Calculations on SnS2 in R-3m, rhombohedral with PET-MAD-S 1.6+D3(BJ) (machine-learned potential) yield a mean atomic volume of 22.9 Å³/atom.

Calculations on rhombohedral BaTiO3 (uniaxially strained by +1.5% along [11-20]) with rigid-ion Morse (force field) (remark: doubtful) yield a mean atomic volume of 12.9 Å³/atom. Measurements on unstrained BaTiO3 (R3m) find a volume of 12.84 Å³/atom (diffraction).

With DFT (r2SCAN), we obtain for half-Heusler VCoGe a mean atomic volume of 13.6 Å³/atom.

With HISS, we obtain for In3AlN3P in P3m1 a mean atomic volume of 16.1 Å³/atom.

With DFT-PBEsol, we obtain for HfIr2 in Cmmm, orthorhombic a mean atomic volume of 15.7 Å³/atom.

With mBEEF, we obtain for Ga3Al2N5 in I-4m2, tetragonal (at 6 GPa) a mean atomic volume of 10.6 Å³/atom.

With PET-OMat-S (machine-learned potential), we obtain for Ba2SrMn2O8 in R-3m, rhombohedral a mean atomic volume of 15.7 Å³/atom.

With hybrid DFT (HSE06), we obtain for MgGa2GeN4 in I-42m a mean atomic volume of 11.5 Å³/atom.

Calculations on WPt4Al3 in P4/mmm with r2SCAN-L yield a mean atomic volume of 14.8 Å³/atom.

Calculations on Ga2AsN in Cm, monoclinic with rev-vdW-DF2 yield a mean atomic volume of 16.6 Å³/atom.

Calculations on InTe in P-3m1, trigonal with rVV10 yield a mean atomic volume of 37.0 Å³/atom. Experimentally, InTe (Fm-3m) has a volume of 29.22 Å³/atom (diffraction).

Calculations on Li4SrN2 in I41/amd, tetragonal with DFT (r2SCAN) yield a mean atomic volume of 13.9 Å³/atom.

Calculations on CSi3 in P3m1, trigonal with DFT-PBEsol yield a mean atomic volume of 14.5 Å³/atom.

Calculations on ZrTiSe4 in P2/m, monoclinic (uniaxially strained by -1% along [010]) with r2SCAN+D3(BJ) yield a mean atomic volume of 23.5 Å³/atom. Experiment gives unstrained ZrTiSe4 (P2/m) a volume of 23.13 Å³/atom (diffraction).

With rMS-RPBEl, we obtain for hcp Ag in P63/mmc, hexagonal a mean atomic volume of 17.3 Å³/atom. Experiment gives Ag (P63/mmc) a volume of 17.81 Å³/atom (diffraction).

Calculations on TiRhCo4 in F-43m, cubic with DFT-PBEsol yield a mean atomic volume of 11.8 Å³/atom.

With DFT-PBEsol, we obtain for YZr2Cu in P4mm a mean atomic volume of 21.3 Å³/atom.

Calculations on Hg3STe2 in P63mc with PET-OMAD-S (machine-learned potential) yield a mean atomic volume of 31.5 Å³/atom.

Calculations on VAu in P21/m, monoclinic with DFT-PBEsol yield a mean atomic volume of 15.1 Å³/atom.

Calculations on SO2 in Aea2, orthorhombic (at 2 GPa) with HSE06+D3 yield a mean atomic volume of 16.0 Å³/atom. Experimentally, SO2 (Aea2) at ambient pressure has a volume of 18.45 Å³/atom (143 K, diffraction).

With PET-OMat-S+D3(BJ) (machine-learned potential), we obtain for K3Cu3P2 in R-3m, rhombohedral (at 4 GPa) a mean atomic volume of 20.0 Å³/atom. In experiments on K3Cu3P2 (R-3m) at ambient pressure, the volume is 23.53 Å³/atom (diffraction).

Calculations on CaMg2H6 in P4/mmm, tetragonal (+0.8% (110) biaxial strain) with DFT-PBEsol yield a mean atomic volume of 11.8 Å³/atom.

With DFT (r2SCAN), we obtain for TaZrSi in Fmmm, orthorhombic a mean atomic volume of 17.4 Å³/atom.

Calculations on NbNiSi in P63mc with DFT (LDA) yield a mean atomic volume of 13.2 Å³/atom.

Calculations on Sr2SnO4 in Cmce, orthorhombic with DFT-PBEsol yield a mean atomic volume of 14.8 Å³/atom.

With TM, we obtain for ZrTiHfN3 in Imm2 a mean atomic volume of 11.1 Å³/atom.

Calculations on Si7C in Pmm2, orthorhombic (uniaxially strained by -1.6% along [100]) with HSE03 yield a mean atomic volume of 17.0 Å³/atom.

Calculations on GaAl2BN4 in P3m1, trigonal with TPSS yield a mean atomic volume of 9.7 Å³/atom.

Calculations on YIr2GeP in I4mm, tetragonal with DFT (r2SCAN) yield a mean atomic volume of 16.5 Å³/atom.

With rev-vdW-DF2, we obtain for SnTe in P3m1 a mean atomic volume of 35.3 Å³/atom. Experiment gives SnTe (Fm-3m) a volume of 31.11 Å³/atom (diffraction).

Calculations on Ba3CaIr2Ag2N2 in Fmmm, orthorhombic with MACE-MPA-0 (machine-learned potential) yield a mean atomic volume of 25.2 Å³/atom.

Calculations on SrZrRhAl in F-43m, cubic with B3LYP yield a mean atomic volume of 20.3 Å³/atom.